DFT results

* tetragonal Ca<sub>2</sub>CuZnO<sub>4</sub> (P4/mmm): GGA-PBEsol (remark: without LO-TO splitting) highest Γ-point phonon frequency 771 cm^-1
* AgCu (P4/mmm): EAM (force field) elastic stiffness coefficient c<sub>44</sub> 56.21 GPa, Poisson's ratio from the Hill-averaged bulk and shear moduli 0.369, longitudinal sound speed in the polycrystalline material 4.118 km s⁻¹, polycrystalline transverse sound velocity 1.877 km s⁻¹, θ<sub>D</sub> from elastic constants 255.9 K
* tetragonal ordered Cd<sub>0.25</sub>Zn<sub>0.75</sub>O (P-4m2), +1% uniaxial deformation along [001], cell otherwise fixed: MACE-MPA-0 (machine-learned potential) (remark: without LO-TO splitting) highest Γ-point phonon frequency 505 cm^-1
* cubic MnFe<sub>7</sub> (Fm-3m): GGA-PBEsol (remark: doubtful) magnetization M 0.19 μ_B/atom
* ScAl4As5 (I-4): HSE computed band-gap energy 2.31 eV
* rhombohedral SrCu (R-3m): SevenNet-l3i5 (machine-learned potential) lowest zone-center optical phonon frequency (negative if imaginary) 69.76 cm^-1
* HfPt2Se5Te (Cm): DSH+SOC computed direct band gap 0.859 eV
* Ta4SnC2P (P-6m2): r²SCAN density of electronic states g(E) within roughly 0.2 eV on either side of the Fermi level 0.374 states/eV per atom
* Zr3CuAl3Sn2 (P-62m): GGA-PBEsol (remark: without LO-TO splitting) highest Γ-point phonon frequency 311 cm^-1
* tetragonal Y<sub>2</sub>Si (I4/mcm): GGA-PBEsol resistivity–mean free path product in the basal plane 15.38 10⁻¹⁶ Ω m², product of resistivity and electron mean free path along the c direction 14.86 10⁻¹⁶ Ω m², Poisson's ratio from the Hill-averaged bulk and shear moduli 0.294, longitudinal sound speed in the polycrystalline material 4.857 km s⁻¹, polycrystalline transverse sound velocity 2.624 km s⁻¹, θ<sub>D</sub> from elastic constants 299.9 K
* hexagonal TiNbAl (P6<sub>3</sub>/mmc): r²SCAN unit cell dimension a 4.609 angstrom, unit-cell edge length c 5.447 angstrom, crystal density 5.561 g/cm3, mean nearest-neighbour (NN) spacing 2.682 angstrom
* monoclinic La<sub>3</sub>SbBiAs (C2/c): PET-OMat-S (machine-learned potential) heat of formation -1.26 eV per atom
* hexagonal FeIn<sub>2</sub>Si (P6<sub>3</sub>/mmc): PBEsol+DMFT maximum PM-phase persistent d-shell moment 0.730 Bohr magnetons, maximum instantaneous local moment of a d shell 1.837 Bohr magnetons, effective mass enhancement 1.659
* Mn2SnSe4 (Cmmm): r2SCAN+rVV10 heat of formation -0.73 eV per atom
* BaMn2Sb2 (I4/mmm): GGA-PBEsol (remark: not the ground state) magnetization M 1.42 μ_B/atom
* triclinic KCdSbBrCl<sub>5</sub> (P1): GGA-PBEsol (remark: doubtful) electron effective mass m* 1.00 mₑ
* rhombohedral MgNbI<sub>4</sub> (R-3m): r2SCAN+D3(BJ) (remark: without LO-TO splitting) highest Γ-point phonon frequency 310 cm^-1
* MgLi2SnTe4 (I-4): GGA-PBEsol θ<sub>D</sub> from elastic constants 150.6 K
* InGaAl2P4 (Cm), -3% biaxial strain in the (001) plane: GGA-PBEsol energy relative to the unstrained structure 17.70 meV/atom, average of the two in-plane principal stresses (tension taken as positive) -4.491 GPa
* orthorhombic ordered PbSe<sub>0.5</sub>Te<sub>0.5</sub> (Pmm2): WC heat of formation -0.42 eV per atom
* orthorhombic ordered Cd<sub>0.75</sub>Hg<sub>0.25</sub>Te (Amm2): LDA (VWN) (remark: doubtful: it includes the strain energy of another functional's geometry) alloy formation enthalpy from the P42/mnm parent compounds CdTe and HgTe 3.294 meV/atom
* hexagonal cadmium telluride: HISS volume per atom 34.8 Å³ per atom; vs experiment: CdTe (F-43m): volume 34.01 Å³/atom (diffraction)
* TiSe2 (P42/mnm): GGA-PBEsol lowest zone-center optical phonon frequency (negative if imaginary) 28.59 cm^-1
* tetragonal Ba<sub>2</sub>Ca<sub>2</sub>BiTe<sub>2</sub>Br (I4/mmm): AM05 volume per atom 37.8 Å³ per atom
* trigonal ZrTi<sub>5</sub>O<sub>3</sub> (P31m): AM05 heat of formation -1.85 eV per atom
* orthorhombic Cu<sub>2</sub>SiS<sub>3</sub> (Cmc2<sub>1</sub>): DFT-LDA computed direct band gap 1.467 eV; vs experiment: Cu2SiS3 (Cc): band gap 2.56 eV (powder)
* monoclinic Ca<sub>3</sub>MgPSbI<sub>2</sub> (Pm), with the lattice vectors of Ca<sub>3</sub>MgPAsI<sub>2</sub>: DFT-LDA computed band-gap energy 0.52 eV
* LaSeO (Cmce): r²SCAN crystal density 6.162 g/cm3, mean nearest-neighbour (NN) spacing 2.400 angstrom, unit cell dimension a 13.62 angstrom, lattice parameter b 6.088 angstrom, unit-cell edge length c 6.083 angstrom, mean bond length at the La site for 4-fold coordination 2.433 angstrom
* LiCuGa2Se2S2 (C2), -1.2% biaxial strain in the (010) plane: GGA-PBEsol computed direct band gap 1.276 eV
* RuRh (P-6m2): PET-OMAD-S (machine-learned potential) volume per atom 13.4 Å³ per atom
* monoclinic YIn<sub>5</sub>Bi<sub>2</sub>O<sub>14</sub> (C2/m): r²SCAN mean bond length at the Y site for 7-fold coordination 2.442 angstrom, mean bond length at the In site for 7-fold coordination 2.291 angstrom
* trigonal SrLaAg<sub>2</sub>Bi<sub>2</sub> (P-3m1): r2SCAN+SOC density of electronic states g(E) within roughly 0.2 eV on either side of the Fermi level 0.407 states/eV per atom